DFT results

1. WSiC2 [P3m1, trigonal]: LDA density of states N(E) averaged over approximately EF ± 0.2 eV 0.256 states/eV per atom, Fermi-surface average of vF 4.671 10⁵ m/s
2. KNa3Br4 [Pm-3m, cubic]: r²SCAN+rVV10 calculated energy gap 4.79 eV
3. CdHgSSe [P3m1, trigonal]: PBEsol (remark: without LO-TO splitting) maximum zone-center phonon frequency (no LO-TO splitting) 256 cm^-1
4. WMoGe2Si2 [P4/mmm, tetragonal]: PBE+SOC density of states N(E) averaged over approximately EF ± 0.2 eV 0.141 states/eV per atom
5. cubic trilithium antimonide: HSE06@PBE calculated minimum vertical band gap 3.042 eV [expt.: Li3Sb (Fm-3m): smallest direct gap = 3.1 eV (film, optical)]
6. Zr2Ni [I4/mcm, tetragonal]: PBEsol c-axis resistivity–mean free path product 12.64 10⁻¹⁶ Ω m²
7. SiSn [R-3m, rhombohedral]: MS2 density of states N(E) averaged over approximately EF ± 0.2 eV 0.158 states/eV per atom, Fermi-surface average of vF 4.231 10⁵ m/s
8. L12 Ni3Ge: MACE-MPA-0 (machine-learned potential) V/N 11.4 Å³/atom